crystal & space group & system & theory & remark & result & experiment \\
\hline
tetragonal As$_2$OTe$_2$ & P4/nmm & - & PBE+D3(BJ) & doubtful & DOS near E$_F$ (about ±0.2 eV) 0.149 states/eV per atom & - \\
monoclinic Cr$_2$NaS$_4$ & P2/m & - & DFT (PBE) & - & formation enthalpy -0.8 eV/atom & - \\
orthorhombic NbO$_5$V & Pmn2$_1$ & -3% uniaxial deformation along [010] & DFT (r2SCAN) & doubtful & E(ε) − E(0) 6.127 meV atom⁻¹ & - \\
rhombohedral AlH$_3$ & R-3c & (10-10) in-plane biaxial strain of -2.25% & DFT (r2SCAN) & - & volume 8 A^3/atom & unstrained AlH3 (Pnnm): volume 9.52 Å³/atom (293 K, diffraction) \\
Ba3SrCo4O12 & Pm & spins alternating (001) planes & DFT (r2SCAN) & - & DOS near E$_F$ (about ±0.4 eV) 0.379 states/eV per atom; largest on-site spin moment 0.833 μB & - \\
tetragonal CoCsF$_4$Li & P4/mmm & - & DFT (PBE) & not the ground state & DOS near E$_F$ (about ±0.2 eV) 0.679 states/eV per atom; electron spin polarization in an energy window around E$_F$ -100 %; largest on-site spin moment 2.533 μB & - \\
B2 CuPd & Pm-3m & (001) in-plane biaxial strain of +2% & MEAM (force field) & - & volume 13 A^3/atom & unstrained CuPd (Pm-3m): volume 13.34 Å³/atom (diffraction) \\
trigonal Na$_6$OS$_5$ & P3 & -1% uniaxial deformation along [1-100] & MACE-MPA-0 (machine-learned potential) & - & volume 23 A^3/atom & - \\
rutile TiO2 & P42/mnm & - & DFT (PBE) & doubtful & conduction-band effective mass 0.87 m_e & TiO2 (anatase, I41/amd): electron mass 1 m_e (smallest effective mass, slightly oxygen-deficient) \\
tetragonal ordered InP$_{0.8}$Sb$_{0.2}$ & I-4 & - & DFT (PBEsol) & - & volume 27 A^3/atom & - \\
ScBiO4 & I-4 & - & DFT (PBE) & doubtful: it includes the strain energy of another functional's geometry & formation enthalpy -1.6 eV/atom & - \\
HfSe$_6$Sn$_2$ & - & two-dimensional crystal, +1.5% in-plane biaxial strain & DFT (PBEsol) & - & E(ε) − E(0) 4.018 meV atom⁻¹; average in-plane stress (tensile positive) 1.084 N/m & - \\
In2GaAlO6 & R3 & -4.5% biaxial strain in the (0001) plane & SevenNet-0 (machine-learned potential) & - & volume 11 A^3/atom & - \\
trigonal S & P3$_1$21 & (0001) in-plane biaxial strain of +0.75% & PET-OMAD-S+D3(BJ) (machine-learned potential) & doubtful: it relaxed to a cell whose proportions differ from the given one's by over 8% & E(ε) − E(0) 0.244 meV atom⁻¹; average in-plane stress (tensile positive) 0.255 GPa & - \\
trigonal B$_2$NP & P-3m1 & at 3 gigapascals & rVV10 & - & relative volume change -5.444 % & - \\
hcp Ti & - & - & PET-OMat-S (machine-learned potential) & without LO-TO splitting & highest Γ-point phonon frequency 241 cm^-1 & - \\